Calculated properties

[DFT-PBE] zirconium titanate (ZrTiO4) (space group I41/amd, no. 141): a-axis lattice constant = 6.848 Å, c = 6.428 Å, mass density = 4.474 g/cc, nearest-neighbor distance averaged over all atoms = 1.864 Å, shortest Ti nearest-neighbour distance = 1.812 Å, longest Ti bond length in the first coordination shell = 1.812 Å; vs measured: ZrTiO4 (orthorhombic, Pbcn): density 5.15 g/cm³ (theoretical density from unit cell)
[MACE-MPA-0 (machine-learned potential)] GdTiO2S (space group P4/mmm, no. 123): G_Hill = 41.24 GPa, aggregate Young's modulus Y (VRH) = 112.1 GPa, c11 = 273.7 GPa, c12 = 132.2 GPa, c13 = 63.96 GPa, c33 = 176.3 GPa
[DFT (LDA)] copper monobromide (CuBr), nanosheet: CBM effective mass = 0.38 m_e
[SCAN] CSi3O8 (space group Fmm2): calculated Eg = 5.98 eV
[DFT (r2SCAN)] WMo3S3Te5 (space group Pm, no. 6) (remark: doubtful): CBM effective mass = 0.62 m_e
[DFT-PBE] Heusler MnNi2Ge (space group Fm-3m), at 5 GPa: density of states N(E) averaged over approximately EF ± 0.2 eV = 0.665 states/eV per atom, average Fermi velocity = 4.046 10⁵ m/s, spin polarization near the Fermi level = -24.79 %, highest spin magnetic moment among all atomic sites = 3.377 μ_B
[rev-vdW-DF2] GeBi2Sb2Te7 (space group P-3m1, no. 164): volume = 32.6 A^3/atom
[RPBE] face-centered cubic gold: c44 = 49.95 GPa, Hill-averaged Poisson ratio = 0.407, longitudinal acoustic velocity (polycrystalline average) = 3.271 km/s, polycrystalline transverse sound velocity = 1.296 km/s, Debye temperature from elastic constants = 165.9 K; vs measured: C44 42 GPa (fcc), Poisson's ratio 0.42 (fcc, as drawn), longitudinal speed of sound 3240 m/s (293 K, hard-drawn), transverse speed of sound 1.2 km/s (polycrystal, 295 K), Debye temperature 175 K (from electrical resistivity)
[DFT-PBEsol] Fe2AsSb (space group Amm2, no. 38): volume = 15.0 A^3/atom
[DFT-PBEsol] Ba3O2Se (space group P-3m1, no. 164): volume = 25.1 A^3/atom
[MACE-MPA-0 (machine-learned potential)] Ag2LaNdO4 (space group I-4m2) (remark: without LO-TO splitting): ω_max(Γ) = 342 1/cm
[DFT (r2SCAN)] olivine dimagnesium silicate, pressure: 7.5 GPa: volume = 9.8 A^3/atom; vs measured: Mg2SiO4 (Pnma) at ambient pressure: volume 10.37 Å³/atom (295 K, diffraction)
[HSE06@PBE] ZrGeSiO6 (space group P2, no. 3), pressure: 5 GPa: calculated direct band gap = 6.633 eV
[GLLB-SC] strontium selenogallate (SrGa2Se4) (space group Cccm, no. 66) (remark: doubtful): hole effective mass (harmonic mean over directions) = 0.749 m_e
[MACE-MPA-0 (machine-learned potential)] antiperovskite La3InN (space group Pm-3m): volume = 26.8 A^3/atom; vs measured: volume 26.96 Å³/atom (diffraction)
[DFT-PBEsol] alpha-gallium mononitride, +1.5% equibiaxial strain in (0001): a-axis lattice constant = 3.229 Å, c = 5.147 Å, mass density = 5.983 g/cc, nearest-neighbor distance averaged over all atoms = 1.957 Å, shortest Ga nearest-neighbour distance = 1.957 Å, longest Ga bond length in the first coordination shell = 1.964 Å; vs measured: unstrained GaN (hexagonal, P63mc): a = 3.18, c = 5.166 Å; unstrained GaN (wurtzite, P63mc): density 6.095 g/cm³ (300 K)